Computed values

According to r2SCAN meta-GGA, Ra$_{2}$MnZn$_{2}$As$_{2}$O$_{2}$ (I4/mmm) (remark: the magnetic order is undecided) has a maximum local moment m$_{max}$ of 4.04 μB, a saturation magnetization of 0.31 T, a magnitude of the spin polarization at the Fermi level of 47 % and a FM stabilisation energy against the most favourable competing order of -2 meV per magnetic atom.

According to r2SCAN+U with independent particles and r2SCAN+U's gap, at long wavelengths, CuNiMnO4 (Imma) has a zero-frequency birefringence at the independent-particle level of 0.554 and a static refractive index in the independent-particle approximation of 2.80.

According to HSE06 hybrid DFT, GeSeS (P21/c) has a calculated smallest direct gap of 2.94 eV.

According to PBEsol, from the optical spectrum, Sr$_{7}$In$_{3}$N$_{2}$ (Cmmm) (wavelength: 555, thickness: 200) has a ħω_p (Drude) of 2.43 eV.

According to r2SCAN meta-GGA, LaTiN$_{2}$ (R$\bar{3}$m) has an E$_{form}$ of -1.54 eV atom⁻¹.

According to r2SCAN meta-GGA, PdAu (I4$_{1}$/amd) has a bulk resistivity at room temperature of 3.6 uOhm cm. Measurements on PdAu (alloy, Fm-3m) find a resistivity of 23.53 μΩ cm (293 K, recommended value from a critical evaluation of measurements).

According to r2SCAN meta-GGA, MnGa$_{4}$ (Im$\bar{3}$m) has an atomic volume of 17.3 Å³/atom.

According to the bands' velocities (r2SCAN, with PBEsol's spin-orbit correction), Ba$_{3}$Ir (P6$_{3}$/mcm) has a plasma energy ħω_p calculated with r2SCAN, including any SOC shift of 2.37 eV.

According to HSE06 hybrid DFT, Zn$_{3}$Sn$_{2}$O$_{7}$ (Cmc2$_{1}$) has a calculated electronic band gap of 2.99 eV.

At the r2SCAN meta-GGA level, V$_{3}$C (Cmcm) shows an atomic volume of 10.7 Å³/atom.

According to r2SCAN+U, Na$_{3}$TiF$_{6}$ (P2$_{1}$/c) has a G-modulus of 19 GPa and a Young's modulus of elasticity of 50 GPa.

According to r2SCAN0, rhombohedral BiAlO3 (R3c) (remark: without LO-TO splitting) has a maximum zone-center phonon frequency (no LO-TO splitting) of 783 cm⁻¹.

At the AMSET without the carriers' screening of phonons (r2SCAN's bands fitted to HSE06's, with spin-orbit coupling) level, ordered Mg$_{0.5}$Cd$_{0.5}$Se$_{0.5}$S$_{0.5}$ (Pna2$_{1}$) (temperature: 600, bands: hse06, carriers: electrons, doping: 19) shows an AMSET-predicted Seebeck coefficient α at 600 K for 10¹⁹ cm⁻³ electron doping of -197 μV/K, a maximum n-type power factor at 600 K (AMSET) of 2.9 μW/(cm K²), a peak n-type thermoelectric power factor S²σ at 600 K along the most favorable axis, from AMSET of 3.0 μW/(cm K²), a thermoelectric power factor (PF) anisotropy ratio, best/worst axis, with electron doping optimised for the best axis (AMSET, T = 600 K) of 1.1 and a zT_max (n-type, 600 K, assumed κ$_{lat}$) of 0.15.

According to r2SCAN meta-GGA, the (10$\bar{1}$1) facet of Ta$_{5}$Ga$_{2}$C$_{3}$ (R$\bar{3}$m) has a surface energy σ of 2.40 J/m2.

According to r2SCAN meta-GGA, the (100) facet of Y$_{4}$BS$_{3}$ (Pm$\bar{3}$m) has a surface energy σ of 0.77 J/m2.

According to r2SCAN meta-GGA, the (221) facet of B2 ScAu has a surface energy σ of 1.33 J/m2.

According to r2SCAN meta-GGA, Zr$_{3}$ON (R$\bar{3}$) has a ħω_p (r²SCAN) of 2.98 eV, a 300 K resistivity of 8-nm-wide square nanowires calculated with the r²SCAN functional of 65.6 uOhm cm, a phonon-limited electrical resistivity at 77 K from the Ziman formula of 8.23 uOhm cm, a Drude mean free time of electrons at 300 K from the r2SCAN functional of 7.0 fs, a r2SCAN phonon-limited TCR at 300 K of 0.407 % per K and a resistivity anisotropy ρ$_{max}$/ρ$_{min}$ (r2SCAN) of 1.89.

According to linear response in r2SCAN, Ba$_{2}$Nb$_{5}$O$_{9}$ (P4/mmm) has an electron-phonon coupling parameter λ$_{el}$-ph of 0.21.

At the r2SCAN meta-GGA level, Pu6In2C (Fm-3m) shows a mass density of 12.52 g/cc, an E$_{compound}$ − E$_{competing}$ phases of -36 meV/atom, a cohesive energy of 3.98 eV atom⁻¹ and a N(E$_{F}$) of 0.71 per eV per atom.

At the r2SCAN+rVV10 level, the (110) facet of TlGaSe$_{2}$ (thallium gallium diselenide) (I4/mcm) shows an ionization potential (IP) of 4.68 eV.

At the r2SCAN, from the optical spectrum level, FeIr$_{7}$ (Fm$\bar{3}$m) (wavelength: 633, thickness: 10) shows a ħω_p (Drude) of 6.69 eV.

According to r2SCAN+rVV10, rhombohedral Pr2TeS (R3m, rhombohedral) has a B$_{0}$ of 75 GPa.

According to r2SCAN meta-GGA, the (130) facet of ScPdZn (Cmcm) has an E$_{vac}$ − E$_{F}$ of 3.77 eV.

At the G0W0 with the Bethe-Salpeter equation (from r2SCAN) level, K$_{3}$BiO$_{4}$ (P$\bar{1}$) shows a calculated optical bandgap at the G0W0/BSE level of 2.43 eV, a G0W0-BSE energy of the first direct exciton of 2.46 eV and a calculated electron–hole binding energy counted in the optical gap E$_{opt}$ of 1.30 eV.